Simulation summary

crystal, space group, system, theory, remark, computed band gap [eV], experiment
CaMg intermetallic, R-3m, "(11-20) facet, 3.7 Å film", AM05, -, 0.00, -
Ga2TeSe, R3m, "sheet, 4 layers", HSE06@PBE, -, 1.02, "GaTe0.5Se0.5 (alloy, monoclinic, C2/m): band gap 1.8 eV (nanostructure, photoluminescence)"
molybdenum thallium telluride (Mo3TlTe3), P63/m, "(0001) facet, 9.2 Å film", HSEsol, -, 0.48, -
molybdenum ruthenium phosphide (MoRuP), P-62m, "(10-10) facet, 15.7 Å film", r2SCAN+rVV10, -, 0.00, "bulk MoRuP (Co2P type, Pnma): band gap 0 eV (a metal, no gap)"
Mg5ZnO6, C2/m, "(100) surface, 19.0 Å film", GGA-PBEsol, -, 3.15, -
VSi2, -, "(0001) film, about 10 Å thick, with Mo for the outermost V", GGA-PBEsol, doubtful, 0.00, -
yttrium niobium oxide (YNbO4), P21, "(1 0 0) facet, 15.3 Å film", HSE06+D3(BJ)-ATM, -, 4.02, bulk YNbO4 (C2/c): optical gap 4.3 eV (luminescence excitation spectrum)
Li2ZnSi2O6, P2, -, r²SCAN, -, 4.52, -